HSE06 gives Sc₂Si₃Ge₃ (space group C2/m) a N(E) within ~0.4 eV of EF of 0.292 states/eV per atom. PET-MAD-S 1.6 (machine-learned potential) predicts that HfPt₂Cu (space group I4/mmm) has a volume per atom of 15.4 Å³ per atom. LDA predicts that Si substituting for Ga (site 2 of 2) in Ga3Al5P8 (space group Amm2) (1 in 6) (remark: doubtful: it includes the strain energy of another functional's geometry) has a substitution energy E_sub of 1.16 eV. r²SCAN gives the Cu₂Al₃ (112̄0) surface (space group P3̄m1) (thickness t = 6.1 Å) a surface energy per unit area of 1.12 J/m^2. HSE06 predicts that a gold-on-copper substitution in Ir₄Cu₃O₁₂ (space group Im3̄) (1/6 substitution) has a substitution energy E_sub of 1.59 eV. HSE06 gives copper germanate (space group P2₁/c) an E_form of -1.26 eV/atom. LDA gives InAl₂P₂As (space group Cm) a hole eff. mass (directional harmonic avg.) of 0.252 m₀. r²SCAN gives a mercury-on-cadmium substitution (site 2 of 2) in Cd₂GeSiP₄ (space group I4̄) (1/10 substitution) a cell length a of 5.722 Å, a cell parameter along the c axis of 10.66 Å, a mean distance between the dopant and its 4 nearest neighbours of 2.563 Å and a ΔV/V (per-atom volumes) of -0.033 %. PET-OMat-S+D3(BJ) (machine-learned potential) gives SrYAgSSe₂ (space group Cmcm) a volume per atom of 23.6 Å³ per atom. SOGGA predicts that a cadmium-on-zinc substitution in tetragonal ZnV₂O₄ (1/4 substitution) (remark: not the ground state; doubtful: it includes the strain energy of another functional's geometry) has a substitution energy E_sub of 1.18 eV. Experiment gives CdZn3O4 (alloy, P63mc) a band gap of 2.46 eV (film, near-band-edge luminescence). HSE06 gives a neutral native cadmium interstitial in CdZn₃O₄ (space group P2₁) (32 atoms per supercell) (remark: doubtful) a calculated largest energy gap near the Fermi level of 1.026 eV. PBEsol gives MgCd₂Zn₂Se₅ (space group R3m) a hole eff. mass (directional harmonic avg.) of 0.273 m₀, a Hill shear modulus of 18.62 GPa, an E_VRH of 50.17 GPa, a C11 of 83.42 GPa and a C12 of 40.70 GPa. rVV10 predicts that LuScS2Br2 (space group Pmm2) has a calculated E_gap of 2.05 eV. r2SCAN+SOC predicts that the (0001) surface of ScTi3In3 (space group P63/m) (7.0 Å film) has a work function of 4.26 eV. PBEsol predicts that a neutral iridium vacancy defect in K₂IrO₄ (space group C2/m) (28-atom simulation cell, with respect to the elemental phases) has an energy of formation of 7.44 eV. PBEsol predicts that a (101̄1) thin film of Mn₃Sn₂ (≈9 Å thick, Sn → Ga substitution at the outermost Sn sites) (remark: doubtful) has a N(E) within ~0.2 eV of EF of 0.834 states/eV per atom, a spin polarization P close to the Fermi level of -0.12 % and a maximum local spin moment of 2.641 μ_B. HSE06 gives a gold-on-copper substitution in delafossite YCuO₂ (space group R3̄m) (1/7 substitution) a cell length a of 3.529 Å, a cell parameter along the c axis of 17.22 Å, a mean distance between the dopant and its 2 nearest neighbours of 1.987 Å and a ΔV/V (per-atom volumes) of 0.973 %. AM05 predicts that the Mg₃MoN₄ (100) surface (space group C2/m) (thickness t = 9.0 Å) has a calculated E_gap of 2.33 eV. r²SCAN predicts that the LaCuNiGe₂ (100) surface (space group P4/nmm) (thickness t = 8.4 Å) has a N(E) within ~0.2 eV of EF of 0.583 states/eV per atom. r2SCAN+rVV10 predicts that the Ir₃InAl₂ (110) surface (space group P4/mmm) (thickness t = 4.2 Å) (remark: doubtful: it includes the strain energy of another functional's geometry) has a surface energy per unit area of 2.42 J/m^2. HSE06 predicts that FeRu₃Ga₂ (space group Amm2) has a net magnetization of 0.72 μ_B/atom. HSE06 predicts that the AgP₃O₈ (110) surface (space group C2/m) (thickness t = 12.3 Å) has a mean nearest-neighbour distance of 1.572 Å, a film thickness (nucleus to nucleus) of 11.48 Å and a shortest interatomic distance of 1.451 Å. r2SCAN+rVV10 predicts that an antimony-on-tin substitution in stannite copper manganese tin selenide (1/4 substitution) (remark: doubtful: it includes the strain energy of another functional's geometry) has a substitution energy E_sub of 1.14 eV. r²SCAN predicts that SrPdAg (space group Imma) has a N(E) within ~0.4 eV of EF of 0.323 states/eV per atom, a Hill shear modulus of 26.73 GPa, an E_VRH of 71.18 GPa, a Poisson's ratio (Hill) of 0.332, a polycrystalline longitudinal sound velocity of 3.717 km/s and a transverse sound velocity vt of the polycrystalline aggregate of 1.866 km/s. r²SCAN gives the InGa₄P₂Sb₃ (112̄0) surface (space group R3m) (thickness t = 4.2 Å) a conduction band minimum below the vacuum level of 3.72 eV. PBEsol gives P substituting for N in Sc3AlN2 (space group P63/mmc) (1 in 16) a N(E) within ~0.4 eV of EF of 0.392 states/eV per atom. SCAN+rVV10 predicts that As substituting for O (next to 1 Ga and 1 Ta) in Ba4GaTaO8 (space group Cmmm) (1 in 24) has a calculated largest energy gap near the Fermi level of 1.738 eV and a calculated electronic gap between occupied and empty levels of 0.731 eV. PBEsol predicts that a neutral selenium vacancy defect (site 1 of 3) in a sheet of Hf₃TiS₅Se₃ (36 atoms per supercell) (remark: doubtful: the moment doesn't fit the electron count, so bands are partly filled on this k-mesh) has a total spin moment per cell of 1.491 μ_B and a maximum local spin moment of 0.339 μ_B. MS-PBEl gives RbSr₂BiO₅ (space group Immm) an electron band mass of 0.58 m₀. optB86b-vdW gives neutral hydrogen at an interstitial site in FrLiPo (space group P4/nmm) (24-atom simulation cell, with respect to the elemental phases) (remark: doubtful: it includes the strain energy of another functional's geometry) an energy of formation of 1.76 eV. r²SCAN gives the LaRh₂CoGa₄ (112̄0) surface (space group R3̄m) (thickness t = 8.3 Å) a surface energy per unit area of 1.41 J/m^2. Measurements on Mn2As (phase not stated) find an ordered moment of 3.5 μB (for Mn, site II, neutron diffraction). PBEsol+SOC predicts that Mn2As (space group F-43m) (remark: doubtful) has a N(E) within ~0.2 eV of EF of 0.582 states/eV per atom, a maximum local spin moment of 2.178 μ_B and a largest magnitude of the atomic orbital moment μL of 0.015 μ_B.